First-principles data

orthorhombic C2CoLu2Rh (space group Pmmm), (100) plane strained biaxially by -1.5% by DFT (PBEsol) → maximum first-shell Lu–neighbour separation r_max 2.422 Å, perpendicular strain ε_⊥ along the (100) normal 0.567 %
monoclinic BiH2O4Y (space group Pm) by MACE-MPA-0 (machine-learned potential) (remark: without LO-TO splitting) → highest optical phonon frequency at Γ 3674 cm⁻¹
orthorhombic magnesium selenate (space group Cmcm), (001) plane strained biaxially by +1.5% by PET-MAD-S 1.6 (machine-learned potential) → strain energy E_s 3.306 meV/atom, avg. in-plane stress (+ = tension) 2.876 GPa
Te (space group Pmma) by hybrid DFT (HSE06) → calculated E_g 0.00 eV [experimental value: Te (P3121): band gap 0.32 eV (300 K, direct)]
Zr3Hg (space group Pm-3n) by SevenNet-0 (machine-learned potential) → lowest zone-center optical phonon frequency (negative if imaginary) 51.18 cm⁻¹
monoclinic Se2Te2VZr (space group Pm) by PBE+D3(BJ) → unit-cell parameter a 6.249 Å, unit-cell parameter b 3.631 Å, cell parameter along the c axis 6.296 Å, theoretical density 6.455 g/cm³, average nearest-neighbor distance ⟨d_NN⟩ 2.619 Å, angle β between the conventional lattice vectors a and c 90.24 degrees
cubic Cl6Cr (space group Im-3m), constrained to the MoCl6 lattice by r2SCAN+rVV10 → average nearest-neighbor distance ⟨d_NN⟩ 2.232 Å, ⟨d_NN⟩ (Cr site, 6-fold coordination) 2.232 Å
trigonal C9Si3Sn4 (space group P3m1), at p = 2 GPa by rVV10 → unit-cell parameter a 2.975 Å, cell parameter along the c axis 27.11 Å, theoretical density 5.331 g/cm³, average nearest-neighbor distance ⟨d_NN⟩ 1.876 Å, minimum distance from C to its nearest neighbors 1.545 Å, maximum first-shell C–neighbour separation r_max 2.213 Å
hexagonal LiRbS (space group P6_3/mmc) by DFT (PBEsol) → volume per atom 24.6 Å^3/atom [experimental value: LiRbS (P4/nmm): volume 23.67 Å³/atom (diffraction)]
rhombohedral ordered MnTe0.75Se0.25 (space group R-3m), +1.5% strain along the [0001] axis, no transverse cell relaxation by MACE-MPA-0 (machine-learned potential) → strain energy E_s 1.224 meV/atom, stress along the uniaxial loading direction (positive for tension) 1.126 GPa
rhombohedral AgAl (space group R-3m), (0001) plane strained biaxially by +1.2% by DFT (PBEsol) → perpendicular strain ε_⊥ along the (0001) normal -0.782 %
orthorhombic CoF4Mg (space group Cmmm) by PBE+U → calculated E_g 2.71 eV
rock-salt gadolinium bismuthide, (111) plane strained biaxially by +1.6% by DFT-LDA → total magnetic moment per atom 3.52 Bohr magnetons per atom
tetragonal cadmium oxide (space group P4/nmm) by rVV10 → theoretical density 7.268 g/cm³, average nearest-neighbor distance ⟨d_NN⟩ 2.278 Å, unit-cell parameter a 4.250 Å, ⟨d_NN⟩ (Cd site, 4-fold coordination) 2.278 Å [experimental value: CdO (Fm-3m): density 8.15 g/cm³ (293 K, crystalline)]
monoclinic ordered GaAs0.625Sb0.375 (space group Cm) by PET-OMAD-S (machine-learned potential) → Voigt–Reuss–Hill shear modulus 33.24 GPa, VRH-averaged elastic modulus E 83.28 GPa
monoclinic AgGaSSe (space group C2), C2-type ordering by DFT (PBE) → volume per atom 24.0 Å^3/atom